Calculated properties

CoRuP (space group F-43m) by DFT (r2SCAN) -> atomic volume 13 Å3/atom
BaCoF4 (space group I-42m) by DFT (r2SCAN) -> atomic volume 18 Å3/atom [experimental value: BaCoF4 (Cmc21): volume = 15.11 Å³/atom (296 K, diffraction)]